DFT (PBEsol) gives KLi₂CuO₂ (I4mm) a volume of 13.0 Å³ per atom.

MACE-MPA-0+D3(BJ) (machine-learned potential) gives YScGaN₃ (Imm2) a volume of 11.8 Å³ per atom.

PET-OMAD-S (machine-learned potential) gives A15 V₃Ge (Pm3̄n) (+1% [111] uniaxial strain) a volume of 13.0 Å³ per atom. Experimentally, unstrained V3Ge (Pm-3n) has a volume of 13.69 Å³/atom (diffraction).

PET-OMAD-S (machine-learned potential) gives InGa4N3As2 (R3m) a volume of 16.3 Å³ per atom.

DFT (PBE) predicts that Ba₃Co₈B₆ (Fmmm) has a volume of 12.6 Å³ per atom.

SevenNet-0+D3(BJ) (machine-learned potential) predicts that CdSnO₂ (Imma) has a volume of 15.9 Å³ per atom.

DFT (PBEsol) predicts that InGaAl₂As₃Sb (P2₁) (pressure: 1.5 GPa) has a volume of 24.9 Å³ per atom.

rev-vdW-DF2 predicts that WMo₃S₄Se₄ (Pm) has a volume of 19.2 Å³ per atom.

PBE+D3 gives B1 NaCl a volume of 22.7 Å³ per atom. Measurements on it find a volume of 21.99 Å³/atom (293 K, diffraction).

PET-OMat-S (machine-learned potential) predicts that NbP (I4₁md) ((001) plane strained biaxially by +0.75%) has a volume of 16.3 Å³ per atom.

r2SCAN+SOC gives Sr₃AsBi (Pm3̄m) (pressure: 1.5 GPa) a volume of 38.5 Å³ per atom.

DFT (PBE) predicts that Hg₈S₄Te₃Se (P3m1) has a volume of 31.1 Å³ per atom.